## C4N5Se3 in P-1, +2% biaxial (001) strain at constant perpendicular cell length
rVV10 results
remark: doubtful: the average over energy may be far from the value at the Fermi level itself, and can even change the other way
density of states within about 0.4 eV of the Fermi level: 0.197 states/eV per atom

## Mg5BeNiSe8 in Immm
GGA-PBEsol results
shear modulus (Hill average): 32.40 GPa
Young's modulus (Hill average): 81.50 GPa
Poisson's ratio (Hill average): 0.258
longitudinal speed of sound in a polycrystal: 4.671 km/s
transverse speed of sound in a polycrystal: 2.668 km/s
elastic Debye temperature: 325.4 K

## NpOSe in P4/nmm, +1.6% [100] uniaxial strain
MACE-MPA-0 (machine-learned potential) results
volume: 17.5 Å³/atom
measured: unstrained NpOSe (P4/nmm): volume 17.31 Å³/atom (100 K, diffraction)

## In4Hf2SiO12 in P1
HSE results
computed smallest direct gap: 4.139 eV

## Pt5NiPd4 in P4/mmm
PET-OMat-S (machine-learned potential) results
elastic constant C44: 70.22 GPa
Poisson's ratio (Hill average): 0.380
longitudinal speed of sound in a polycrystal: 4.134 km/s
transverse speed of sound in a polycrystal: 1.818 km/s
elastic Debye temperature: 248.0 K

## Ba2MnWO6 in Fm-3m, at 10 GPa
r²SCAN results
lattice constant a: 8.044 Å
density: 7.776 g/cm³
mean distance to the nearest neighbour: 2.121 Å
mean distance from the W site to its 6 nearest neighbours: 1.916 Å
measured: Ba2MnWO6 (cubic double perovskite, Fm-3m) at ambient pressure: a = 8.187 Å (2 K, neutron powder diffraction)

## Sc4AsTe4 in C2/m
TPSS results
density of states within about 0.2 eV of the Fermi level: 0.333 states/eV per atom

## Mo4CrSi3 in I4/mcm, +1% biaxial strain in the (100) plane
r²SCAN results
lattice constant c: 4.820 Å
density: 7.792 g/cm³
mean distance to the nearest neighbour: 2.493 Å
shortest distance from Cr to its first shell of neighbours: 2.410 Å
longest distance from Cr to its first shell of neighbours: 2.471 Å
strain normal to the (100) plane: -0.744 %